Calculated properties

## Mg2OS (space group Pmmn)
HSE results
lattice parameter a: 3.526 Å
unit-cell edge length b: 3.990 Å
c lattice constant: 7.856 Å
ρ: 2.905 g/cc
mean distance to the closest neighbouring atom: 2.145 Å
⟨d_NN⟩ for Mg: 2.019 Å

## WTiSe3Te (space group P3m1), -4.5% biaxial strain in the (0001) plane
rVV10 results
lattice parameter a: 3.307 Å
c lattice constant: 27.61 Å
ρ: 7.575 g/cc
mean distance to the closest neighbouring atom: 2.623 Å
shortest Te–neighbor distance in the first coordination shell: 2.811 Å
longest Te bond length in the first coordination shell: 2.822 Å

## Pt₃ZrSc₂ (space group No. 71)
r²SCAN results
lattice parameter a: 3.441 Å
unit-cell edge length b: 4.319 Å
c lattice constant: 15.15 Å
ρ: 11.30 g/cc
mean distance to the closest neighbouring atom: 2.740 Å
mean nearest-neighbour (NN) distance of platinum for a coordination number of 9: 2.873 Å

## KNO₃ (space group No. 160)
GGA-PBEsol results
lattice parameter a: 5.429 Å
c lattice constant: 9.017 Å
ρ: 2.188 g/cc
mean distance to the closest neighbouring atom: 1.567 Å
measured: a = 5.433, c = 8.825 Å (single crystal, 123 K, single-crystal X-ray diffraction); KNO3 (orthorhombic, Pnma): density = 2.109 g/cm³ (289 K)

## ordered Ge₀.₅Si₀.₅O₂ (space group No. 14)
r²SCAN results
lattice parameter a: 5.101 Å
unit-cell edge length b: 4.307 Å
c lattice constant: 5.101 Å
ρ: 5.348 g/cc
mean distance to the closest neighbouring atom: 1.782 Å
conventional unit cell angle β: 114.1 degrees

## MoV₂HfO₆ (space group No. 146)
r²SCAN results
remark: doubtful: two programs disagree under PBEsol
lattice parameter a: 5.161 Å
c lattice constant: 14.52 Å

## Hg₂BeTe₃ (space group No. 36)
r²SCAN results
lattice parameter a: 13.20 Å
unit-cell edge length b: 7.641 Å
c lattice constant: 7.234 Å
ρ: 7.220 g/cc
mean distance to the closest neighbouring atom: 2.576 Å

## YScAlN3 (space group P3m1), -0.8% uniaxial strain along [1-100]
r²SCAN results
lattice parameter a: 3.177 Å
c lattice constant: 7.767 Å
ρ: 4.933 g/cc
mean distance to the closest neighbouring atom: 2.202 Å
shortest Al–neighbor distance in the first coordination shell: 2.123 Å
longest Al bond length in the first coordination shell: 2.171 Å

## MgZn2Se3 (space group Cmc21)
GGA-PBEsol results
lattice parameter a: 12.18 Å
unit-cell edge length b: 7.030 Å
c lattice constant: 6.617 Å
ρ: 4.597 g/cc
mean distance to the closest neighbouring atom: 2.463 Å
mean nearest-neighbour (NN) distance of zinc for a coordination number of 4: 2.443 Å

## PdAlTe4 (space group C2/m), -2.4% biaxial strain in the (001) plane
r²SCAN results
lattice parameter a: 12.58 Å
unit-cell edge length b: 3.976 Å
c lattice constant: 7.021 Å
ρ: 6.798 g/cc
mean distance to the closest neighbouring atom: 2.715 Å
shortest Te–neighbor distance in the first coordination shell: 2.687 Å

## gamma-Rh₂SrAs₂
r²SCAN results
lattice parameter a: 4.038 Å
c lattice constant: 12.22 Å
ρ: 7.390 g/cc
mean distance to the closest neighbouring atom: 2.620 Å
shortest As–neighbor distance in the first coordination shell: 2.448 Å
longest As bond length in the first coordination shell: 2.448 Å
measured: a = 4.112, c = 11.431 Å (single crystal, single-crystal X-ray diffraction)

## ordered In₀.₅Ga₀.₅S₀.₅Se₀.₅ (space group No. 186)
HSE06+D3 results
lattice parameter a: 3.790 Å
c lattice constant: 16.65 Å
ρ: 4.737 g/cc
mean distance to the closest neighbouring atom: 2.491 Å
shortest Se–neighbor distance in the first coordination shell: 2.587 Å
longest Se bond length in the first coordination shell: 2.587 Å

## Ga₂InN₃ (space group No. 44), ε_biax = -1% in the (100) plane
GGA-PBEsol results
lattice parameter a: 3.300 Å
unit-cell edge length b: 9.780 Å
c lattice constant: 4.622 Å
ρ: 6.597 g/cc
mean distance to the closest neighbouring atom: 1.965 Å
shortest In–neighbor distance in the first coordination shell: 2.118 Å

## Ba₂SH₂ (space group No. 164), under 3 GPa
r²SCAN results
lattice parameter a: 4.400 Å
c lattice constant: 7.188 Å
ρ: 4.253 g/cc
mean distance to the closest neighbouring atom: 2.741 Å
shortest Ba–neighbor distance in the first coordination shell: 2.644 Å
longest Ba bond length in the first coordination shell: 2.694 Å

## Sn₄Cu₂In (space group No. 166)
r²SCAN results
lattice parameter a: 4.468 Å
c lattice constant: 27.89 Å
ρ: 7.405 g/cc
mean distance to the closest neighbouring atom: 2.753 Å
shortest In–neighbor distance in the first coordination shell: 2.789 Å
longest In bond length in the first coordination shell: 3.112 Å

## NbGaO₄ (space group No. 12), ε_biax = +4.5% in the (010) plane
HSE results
lattice parameter a: 13.04 Å
unit-cell edge length b: 3.648 Å
c lattice constant: 6.902 Å
ρ: 4.814 g/cc
mean distance to the closest neighbouring atom: 1.875 Å
shortest Ga–neighbor distance in the first coordination shell: 1.926 Å
measured: NbGaO4 (C2/m): a = 12.66, b = 3.792, c = 6.615 Å (diffraction, on the paper's own axes)

## Zn₂PbCs₂S₄ (space group No. 12)
GGA-PBEsol results
lattice parameter a: 15.75 Å
unit-cell edge length b: 4.048 Å
c lattice constant: 8.035 Å
ρ: 5.051 g/cc
mean distance to the closest neighbouring atom: 2.636 Å
conventional unit cell angle β: 110.0 degrees

## GaInB₂As₃Sb (space group No. 8)
r²SCAN results
lattice parameter a: 12.73 Å
unit-cell edge length b: 3.789 Å
c lattice constant: 6.811 Å
ρ: 5.658 g/cc
mean distance to the closest neighbouring atom: 2.227 Å
conventional unit cell angle β: 99.05 degrees

## NbTiO₄ (space group No. 119), uniaxial strain ∥ [001]: -1%
GGA-PBEsol results
lattice parameter a: 3.911 Å
c lattice constant: 9.472 Å
ρ: 4.694 g/cc
mean distance to the closest neighbouring atom: 1.989 Å
shortest Ti–neighbor distance in the first coordination shell: 1.988 Å
longest Ti bond length in the first coordination shell: 2.003 Å

## Zn₂Ag₄Ca (space group No. 139)
r²SCAN results
lattice parameter a: 6.973 Å
c lattice constant: 5.278 Å
ρ: 7.793 g/cc
mean distance to the closest neighbouring atom: 2.754 Å

## Ga₂In₄P₃As₃ (space group No. 156), under 2 GPa
HSE results
lattice parameter a: 4.103 Å
c lattice constant: 20.20 Å
ρ: 5.168 g/cc
mean distance to the closest neighbouring atom: 2.469 Å
shortest In–neighbor distance in the first coordination shell: 2.520 Å
longest In bond length in the first coordination shell: 2.614 Å

## 2H-CuAlO2 (space group P63/mmc), at 8 GPa
r²SCAN results
lattice parameter a: 2.796 Å
c lattice constant: 11.23 Å
ρ: 5.350 g/cc
mean distance to the closest neighbouring atom: 1.855 Å
shortest Al–neighbor distance in the first coordination shell: 1.879 Å
longest Al bond length in the first coordination shell: 1.879 Å
measured: CuAlO2 (delafossite, 2H, P63/mmc) at ambient pressure: a = 2.863, c = 11.314 Å; CuAlO2 (rhombohedral, R-3m) at ambient pressure: density = 5.104 g/cm³ (X-ray)

## Ga₄In₂NP₄As (space group No. 1), ε_biax = +1% in the (100) plane
HSE results
lattice parameter a: 6.665 Å
unit-cell edge length b: 6.745 Å
c lattice constant: 7.507 Å
ρ: 4.795 g/cc
mean distance to the closest neighbouring atom: 2.242 Å
shortest As–neighbor distance in the first coordination shell: 2.410 Å

## Hf4ZrS9Te (space group P3m1), +3% uniaxial strain along [11-20]
r2SCAN+D3(BJ) results
lattice parameter a: 3.678 Å
c lattice constant: 29.73 Å
ρ: 5.726 g/cc
mean distance to the closest neighbouring atom: 2.559 Å
shortest Te–neighbor distance in the first coordination shell: 2.852 Å
longest Te bond length in the first coordination shell: 2.882 Å